Computed values

compound  symmetry  system  functional  remark  result  observed
HfO2  -  sheet  HSE06 hybrid DFT  -  theoretical largest gap near EF 6.445 eV; theoretical E_LUMO − E_HOMO 6.445 eV  -
pyrite-type NiP2(001) slab  -  d_slab = 10.8 Å  r2SCAN meta-GGA  -  theoretical bandgap energy 0.00 eV  bulk NiP2 (C2/c): optical gap = 0.73 eV (298 K)
silver subfluoride (Ag2F)  P-3m1  -  MACE-MPA-0 (machine-learned potential)  -  average volume per atom 15.4 Å^3/atom  volume = 14.56 Å³/atom (diffraction)
Rb2AgInBr3Cl3  Fmm2  -  DFT (PBEsol)  doubtful: the cell and its end members may not have kept one structure  energy of mixing ΔE_mix (reference states: Rb2AgInBr6 and Rb2AgInCl6, both in space group Fm-3m) 4.155 meV atom⁻¹  -
InTe  P63/mmc  sheet, 1 layer  r²SCAN+rVV10  -  cleaving energy 0.22 J/m2  -
ordered In0.75Ga0.25Se  Pm  two-dimensional (2D) nanosheet, 1L nanosheet  r²SCAN+D3(BJ)  doubtful  CBM depth below vacuum 4.30 eV  -
Li15Si4  I-43d  neutral Si vacancy, 38-atom cell, Li-rich  r2SCAN meta-GGA  doubtful: it includes the strain energy of another functional's geometry  formation energy E_f -0.16 eV  -
CrNbS4  P-6m2  -  rVV10  doubtful  cell parameter a 3.240 Å; length of lattice vector c 12.16 Å  -
Na2SeO4  Fddd  neutral Na interstitial, 28-atom cell, from the pure elements  PBE+D3(BJ)  doubtful: it includes the strain energy of another functional's geometry  formation energy E_f -0.14 eV  -
MnFeTi2O6  R3  -  DFT (PBEsol)  -  density of states N(E) averaged over approximately EF ± 0.4 eV 0.379 states/eV per atom; spin polarization around the Fermi energy 73.19 %; largest local magnetic moment (spin contribution) 3.535 μB  -
CsCoCl3  P63/mmc  -  DFT (PBE)  -  average volume per atom 28.2 Å^3/atom  volume = 27.09 Å³/atom (diffraction)
GaAl2B2N5  R3m  -  DFT (PBE)  -  cell parameter a 2.940 Å; length of lattice vector c 36.07 Å  -
Cs3Rb2Ca2As3  Imm2  -  RPBE  -  directional harmonic mean hole mass ⟨1/mh*⟩⁻¹ 0.684 mₑ  -
GaAl2As2Sb  Imm2  -  PET-OMat-S+D3(BJ) (machine-learned potential)  -  average volume per atom 24.7 Å^3/atom  -
BaSrRu2O6  Amm2  neutral O vacancy (site 3 of 4), 30-atom cell  DFT-LDA  -  density of states N(E) averaged over approximately EF ± 0.4 eV 0.601 states/eV per atom  -
NiAs-type TiAs  -  -  PET-OMat-S (machine-learned potential)  -  average volume per atom 17.8 Å^3/atom  -
Ge5Si7  R3  -  DFT (PBEsol)  -  cell parameter a 6.753 Å; length of lattice vector c 19.32 Å  -
cubic perovskite CsCdBr3  Pm-3m  -  r2SCAN meta-GGA  -  electron effective mass m* 0.19 mₑ  -
ordered Ba0.75Sr0.25Pb  Cm  -  PET-OMat-S (machine-learned potential)  -  B0 24 GPa  -
ordered Sc0.5Al0.5N(11-20) slab  R-3m  d_slab = 6.1 Å  PET-MAD-S 1.6 (machine-learned potential)  -  surface energy γ 2.72 J/m2  -
ZnTe(110) slab  F-43m  d_slab = 4.3 Å  LDA+U  -  E_vac − E_VBM 5.71 eV  ionisation energy = 5.75 eV ((110) face)
ordered Cd0.5Zn0.5S  Pm  neutral Cd-site vacancy (site 3 of 3), calculated in a cell of 24 atoms  PBE+D3(BJ)+U  doubtful: the moment doesn't fit the electron count, so bands are partly filled on this k-mesh  net spin magnetic moment per cell 1.156 μB; largest local magnetic moment (spin contribution) 0.192 μB  -
Cd5HgSe3Te3(010) slab  Cm  d_slab = 6.7 Å  DFT (PBE)  -  CBM depth below vacuum 3.97 eV  -
MgGeTi2O6  R3  -  DFT (PBE)  -  density 4.254 g cm⁻³; mean nearest-neighbour distance 1.944 Å; cell parameter a 5.198 Å; length of lattice vector c 14.44 Å; mean Ti–neighbor distance (6 nearest neighbors) 2.007 Å  -